Simulation summary

DFT (r2SCAN) predicts that Cu₇Ag₂ in #162 (+1.5% shear strain between [0001] and [1-100]) has a computed band gap of 0.00 eV.
HSE06+D3 gives C₉H₁₀As₂ in #4 a density of 1.779 g/cm³, a mean distance to the nearest neighbour of 1.194 Å, a lattice constant a of 5.155 Å, a lattice constant b of 10.35 Å, a lattice constant c of 9.387 Å and a β of the conventional cell of 92.41 °.
HSE06+D3 gives C13H12Cl2N2OZn in P-1 a volume of 11.4 Å³ per atom. Experiment gives it a volume of 11.85 Å³/atom (293 K, diffraction).
MACE-MPA-0 (machine-learned potential) predicts that NaErO₂ in #141 has a bulk modulus of 98 GPa.